We ran PBEsol+U on Pb2HfTiO6 [Pmm2] and found that its computed minimum direct energy gap is 2.661 eV.

When NaSH [R3m] is calculated with PBEsol+D3(BJ), the computed minimum direct energy gap is 3.353 eV.

We ran HSE06@PBE on cubic HfO2 [Fm-3m] and found that its computed minimum direct energy gap is 5.591 eV. Measurements on HfO2 (monoclinic, P21/c) find a smallest direct gap of 5.61 eV (powder, 300 K, diffuse reflectance).

When tetragonal perovskite BTO (+0.5% uniaxial strain along [100]) is calculated with GW (G₀W₀@PBE), the computed minimum direct energy gap is 3.668 eV. Experimentally, unstrained BaTiO3 (tetragonal, P4mm) has a smallest direct gap of 3.05 eV (single crystal, 298 K, from k^2 extrapolation, optical absorption edge).

When titania [P4$_2$/nmc, tetragonal] is calculated with GW (G₀W₀@PBE), the computed minimum direct energy gap is 3.869 eV. In experiments on TiO2 (anatase, I41/amd), the smallest direct gap is 3.5 eV.

When WMoSe4 [Pmma] is calculated with GFN1-xTB (tight binding), the computed minimum direct energy gap is 1.384 eV. Measurements on WMoSe4 (alloy, P63/mmc) find a smallest direct gap of 1.6 eV (80 K, reflectance).

When MoS$_2$Se$_2$W [Cm, monoclinic] (+1.5% biaxial strain in the (100) plane, other dimensions held) is calculated with GFN1-xTB (tight binding) (remark: doubtful: it relaxed to a cell whose proportions differ from the given one's by over 8%), the computed minimum direct energy gap is 1.396 eV. Experiment gives MoS2Se2W (alloy, P63/mmc) an optical gap of 1.74 eV (nanostructure, UV-Vis absorbance).

When copper gallium selenide [P6$_3$/mmc, hexagonal] (+1.5% biaxial strain in the (0001) plane) is calculated with PBE+D3(BJ) (remark: doubtful: the gap is so narrow that the bands may be crossed or inverted), the computed minimum direct energy gap is 0.285 eV. In experiments on unstrained CuGaSe2 (I-42d), the band gap is 1.68 eV (bulk).

When AsGa$_3$P$_2$ [P3m1, trigonal] (-1.6% biaxial strain in the (0001) plane) is calculated with GW (G₀W₀@PBE), the computed minimum direct energy gap is 1.926 eV.

When KLi$_2$NaSe$_2$ [P4mm, tetragonal] (+1% biaxial strain in the (001) plane) is calculated with DFT-PBE, the computed minimum direct energy gap is 2.148 eV.

We ran HSE06@PBE on cesium strontium chloride [Cmcm, orthorhombic] (+0.75% biaxial strain in the (100) plane) and found that its computed minimum direct energy gap is 6.768 eV.

When ordered GaTe$_{0.5}$Se$_{0.5}$ [P$\bar{3}$m1, trigonal] is calculated with GW (G₀W₀@PBE), the computed minimum direct energy gap is 1.071 eV. Experiment gives GaTe0.5Se0.5 (alloy, monoclinic, C2/m) a band gap of 1.8 eV (nanostructure, photoluminescence).

When stannic oxide [P4$_2$/nmc, tetragonal] is calculated with DFT (LDA), the computed minimum direct energy gap is 0.689 eV. Experimentally, SnO2 (tetragonal, P42/mnm) has a band gap of 3.54 eV (300 K).

We ran PBEsol0 on cubic perovskite PTO and found that its computed minimum direct energy gap is 3.418 eV.

We ran HSE06@PBE on Cs2NaYCl6 [Fm-3m] and found that its computed minimum direct energy gap is 6.737 eV.

We ran HSE06@PBE on a freestanding sheet of tungsten telluride and found that its computed minimum direct energy gap is 1.470 eV.